[r2SCAN+D3(BJ)] orthorhombic CClN (space group No. 59), 1.5 GPa: mean atomic volume = 17.4 A^3/atom [experiment: CClN (Pmmn) at ambient pressure: volume 21.63 Å³/atom (diffraction)]
[TASK] orthorhombic Ca3LaNP2 (space group No. 71): effective mass of electrons = 0.40 m₀
[LDA] orthorhombic HfNbS8Zr2 (space group No. 21) (remark: doubtful: it includes the strain energy of another functional's geometry): ΔH_f = -1.44 eV per atom
[r2SCAN] BaPbHf2O6 (space group Fm-3m) (remark: doubtful): hole effective mass (harmonic mean over directions) = 1.559 m₀
[PET-OMAD-S (machine-learned potential)] rhombohedral CaS2Sc (space group No. 166): C44 = 68.21 GPa, Poisson's ratio (Voigt–Reuss–Hill average) = 0.245, polycrystalline longitudinal sound velocity = 6.819 km s⁻¹, aggregate shear-wave velocity V_S = 3.963 km s⁻¹, Θ_D (elastic) = 489.2 K
[PBEsol+SOC] monoclinic CMn2 (space group No. 12), FM configuration: net magnetization = 1.17 μB/atom
[r2SCAN] TiHf2NbO8 (space group Cm), +1.2% uniaxial strain along [001]: cell length a = 10.81 Å, b-axis length = 3.929 Å, cell length c = 7.971 Å, density = 6.592 g/cm3, average nearest-neighbor distance = 2.013 Å, smallest first-neighbour distance of niobium = 2.004 Å
[PBEsol+SOC] tetragonal InLa2MgNi (space group No. 123): calculated bandgap energy = 0.00 eV
[EV93] Cd3STe2 (space group Imm2), on the lattice of Hg3STe2: effective mass of electrons = 0.13 m₀
[r2SCAN] orthorhombic Cu2PbSiTe4 (space group No. 23): ΔH_f = -0.10 eV per atom
[r2SCAN+D3(BJ)] monoclinic NbSnTe4 (space group No. 12): ΔH_f = -0.30 eV per atom
[optB86b-vdW] tetragonal HgNi2Ta (space group No. 123): mean density of states in a window of roughly ±0.2 eV centred on E_F = 0.468 states/eV per atom, Fermi velocity averaged over the Fermi surface = 4.000 10⁵ m/s